Formula & Space group & Functional & Volume [A^3/atom] & measured \\
\hline
YIr3 & R-3m & DFT (r2SCAN) & 18 & - \\
hexagonal Mg$_2$ZnBN$_3$ & P$\bar{6}$m2 & r2SCAN+rVV10 & 12 & - \\
hexagonal ScCrC$_2$ & P6$_3$/mmc & DFT (r2SCAN) & 10 & - \\
LuNiIrB & P3212 & DFT (PBE) & 14 & - \\
monoclinic AlICl$_4$ & C2 & rev-vdW-DF2 & 31 & - \\
LuB6 & Pm-3m & DFT (r2SCAN) & 10 & - \\
orthorhombic Rb$_2$NbVO$_6$ & C222$_1$ & DFT (r2SCAN) & 18 & - \\
trigonal Rb$_3$BrF & P3m1 & optB86b-vdW & 39 & - \\
tetragonal Ti$_2$MoCd & P4/mmm & r2SCAN+rVV10 & 17 & - \\
orthorhombic Sr$_3$Pt & Cmcm & DFT (r2SCAN) & 38 & - \\
orthorhombic Ca$_2$In & Pnma & DFT (r2SCAN) & 32 & volume = 32.53 Å³/atom (diffraction) \\
tetragonal potassium tetrachloropalladate(II) & P4/mmm & r2SCAN+rVV10 & 28 & volume = 28.77 Å³/atom (diffraction) \\
chalcopyrite Ga$_{0.5}$Al$_{0.5}$As & I$\bar{4}$2d & optB86b-vdW & 23 & - \\
monoclinic K$_2$Hf(BO$_3$)$_2$ & P2$_1$/m & DFT (r2SCAN) & 14 & - \\
trigonal ThCuSnH & P3m1 & DFT (r2SCAN) & 18 & - \\
rhombohedral TiTa$_6$W & R$\bar{3}$m & r2SCAN+rVV10 & 17 & - \\
tetragonal Rb$_2$LiLaI$_6$ & I4/m & r2SCAN+rVV10 & 42 & - \\
orthorhombic CaIrGe$_2$ & Immm & DFT (r2SCAN) & 19 & - \\
rhombohedral LiBiTi$_2$O$_6$ & R3 & hybrid DFT (HSE06) & 11 & - \\
tetragonal BaNb$_4$O$_6$ & P4/mmm & DFT (r2SCAN) & 13 & - \\
cubic Rb$_2$LiGaF$_6$ & Fm$\bar{3}$m & DFT (r2SCAN) & 14 & Rb2LiGaF6 (R-3m): volume = 14.17 Å³/atom (diffraction) \\
rhombohedral silver niobate & R3c & DFT (r2SCAN) & 12 & AgNbO3 (Pbcm): volume = 12.15 Å³/atom (292 K, diffraction) \\
ReGa3 & Cmmm & DFT (r2SCAN) & 19 & - \\
orthorhombic RbZrSF$_3$ & Pmma & r2SCAN+rVV10 & 18 & - \\
rhombohedral AcScO$_3$ & R$\bar{3}$c & DFT (r2SCAN) & 14 & - \\
LiSH & Ama2 & r2SCAN+rVV10 & 15 & volume = 15.90 Å³/atom (diffraction) \\
Hg2InNbF6 & P-31m & r2SCAN+rVV10 & 18 & - \\
orthorhombic SrNi$_2$Si & Pmmn & r2SCAN+rVV10 & 18 & - \\
triclinic sodium ditungstate & P$\bar{1}$ & r2SCAN+rVV10 & 13 & Na2W2O7 (Cmce): volume = 14.36 Å³/atom (diffraction) \\
trigonal LiAgMgS$_2$ & P3m1 & DFT (r2SCAN) & 18 & - \\
TiWO2(PO4)2 & P1 & r2SCAN+rVV10 & 12 & - \\
tetragonal Cs$_4$BaI$_6$ & I4/mmm & r2SCAN+rVV10 & 47 & - \\